We ran r2SCAN on Hg4In4Pb9 (space group I4/m) and found that its cell volume per atom is 29 Å³ per atom.

When orthorhombic MgHg₂Se₂S (space group Cmc2₁) is calculated with PBE, the cell volume per atom is 28 Å³ per atom.

When cubic LiBeGe (space group F-43m) is calculated with r2SCAN, the cell volume per atom is 14 Å³ per atom.

When orthorhombic RbCdScSe₃ (space group Cmcm) is calculated with PBEsol, the cell volume per atom is 27 Å³ per atom.

We ran LDA on Pt3CuAl8 (space group R-3m) and found that its cell volume per atom is 16 Å³ per atom.

When cubic RhPtZn₂ (space group Fm-3m) is calculated with r2SCAN, the cell volume per atom is 14 Å³ per atom.

When LiMgIn2 (space group I4/mmm) is calculated with r2SCAN, the cell volume per atom is 21 Å³ per atom.

When CaGaSn (space group P63/mmc) is calculated with PBEsol, the cell volume per atom is 25 Å³ per atom.

We ran r2SCAN on monoclinic YTi₂O₅F (space group P2₁/m) and found that its cell volume per atom is 12 Å³ per atom.

When rhombohedral CaHf₂TiN₄ (space group R-3m) is calculated with r2SCAN, the cell volume per atom is 12 Å³ per atom.

When Sc4Fe7Ge6 (space group Im-3m) is calculated with r2SCAN, the cell volume per atom is 15 Å³ per atom.

When hexagonal CsPd₄Bi₅ (space group P-6m2) is calculated with r²SCAN+rVV10, the cell volume per atom is 27 Å³ per atom.

When NbFeIr2 (space group P4/mmm) is calculated with r2SCAN, the cell volume per atom is 15 Å³ per atom.

We ran PBEsol on K2NbO3F (space group I4mm) and found that its cell volume per atom is 15 Å³ per atom.

When orthorhombic BaAuGe (space group Imm2) is calculated with PBEsol, the cell volume per atom is 25 Å³ per atom.

When orthorhombic Li₃CoN₂ (space group Immm) is calculated with r2SCAN, the cell volume per atom is 9 Å³ per atom.

When tetragonal K₂CdGe₂F₁₂ (space group I-4) is calculated with r2SCAN, the cell volume per atom is 17 Å³ per atom.

We ran r²SCAN+rVV10 on orthorhombic Sr₄H₄I₃Br (space group Pmm2) and found that its cell volume per atom is 25 Å³ per atom.

When rhombohedral Ac₃GaO₆ (space group R-3) (without spin polarization) is calculated with r2SCAN, the cell volume per atom is 17 Å³ per atom.

We ran r2SCAN on cubic Cs₂Rb₂(N₃)₃Br (space group Pn-3) and found that its cell volume per atom is 23 Å³ per atom.

We ran r2SCAN on WReB (space group Fmmm) and found that its cell volume per atom is 12 Å³ per atom.

When monoclinic KAg₃Se₂ (space group C2/m) is calculated with r2SCAN, the cell volume per atom is 24 Å³ per atom. When KAg3Se2 (C2/m) is measured, the volume is 23.98 Å³/atom (diffraction).

We ran r2SCAN on TlBi (space group Fm-3m) and found that its cell volume per atom is 32 Å³ per atom.

When trigonal LuCuSe₂ (space group P3m1) is calculated with HSE06, the cell volume per atom is 23 Å³ per atom.

When TlBiS2 (space group P63/mmc) is calculated with r2SCAN, the cell volume per atom is 27 Å³ per atom. When TlBiS2 (R-3m) is measured, the volume is 26.59 Å³/atom (295 K, diffraction).

When monoclinic NbSiO₃(PO₄) (space group P2₁) is calculated with r2SCAN, the cell volume per atom is 15 Å³ per atom.

We ran r2SCAN on hexagonal Sc₃Ir₃SnP₂ (space group P-6m2) and found that its cell volume per atom is 17 Å³ per atom.

When NiSb2 (space group Pnnm) is calculated with r2SCAN, the cell volume per atom is 21 Å³ per atom. As measured, it has a volume of 19.00 Å³/atom (diffraction).

We ran r²SCAN+D4 on BiTeO3F (space group P21) and found that its cell volume per atom is 15 Å³ per atom.

We ran r2SCAN on cubic CsTaF₆ (cesium hexafluorotantalate) (space group Ia-3) and found that its cell volume per atom is 20 Å³ per atom.

We ran HSE06 on trigonal PbPtSe₂ (space group P-3m1) and found that its cell volume per atom is 26 Å³ per atom.

We ran r²SCAN+rVV10 on tetragonal BaCd₂I₂Br₄ (space group I4/mmm) and found that its cell volume per atom is 33 Å³ per atom.